Simulation summary

At the SevenNet-0 (machine-learned potential) level, CoCuSbP (P3m1, #156) shows a volume of 15.7 Å³/atom.
At the DFT (r2SCAN) level, HfZr2TiO8 (Cm, #8) ((010)-plane biaxial strain: -0.75%) shows a volume of 13.4 Å³/atom.
According to DFT (LDA), TaNbO5 (Pmn21) (-0.5% uniaxial strain along [010]) has a volume of 13.5 Å³/atom.
At the PBE+U level, MgLa4V3O12 (P-1) shows a volume of 12.5 Å³/atom.
At the MACE-MPA-0 (machine-learned potential) level, GdYO3 (P3m1) shows a volume of 14.1 Å³/atom.
At the DFT-PBEsol level, CoPtNi (P3m1, #156) (-0.75% strain applied along the [11-20] axis) shows a volume of 12.2 Å³/atom.
According to PBE+D3(BJ), Cu2AsBr (P3m1, #156) has a volume of 20.2 Å³/atom.
According to GFN1-xTB (tight binding), NbAg7 (Im-3m) has a volume of 18.4 Å³/atom.
At the SevenNet-l3i5 (machine-learned potential) level, Al3V3N8 (Pm, #6) ((100)-plane biaxial strain: +0.5%) shows a volume of 12.1 Å³/atom.
At the rigid-ion Morse (force field) level, Ti2GeO6 (C2, #5) (remark: doubtful) shows a volume of 18.5 Å³/atom.
According to MACE-MPA-0 (machine-learned potential), Cd5BeS3Se3 (P3m1, #156) has a volume of 26.0 Å³/atom.
Experiment gives unstrained NbS2Cl2 (C2/m) a volume of 21.75 Å³/atom (diffraction). According to PBE+D3(BJ), NbS2Cl2 (C2/m, #12) (-0.8% strain applied along the [100] axis) has a volume of 20.9 Å³/atom.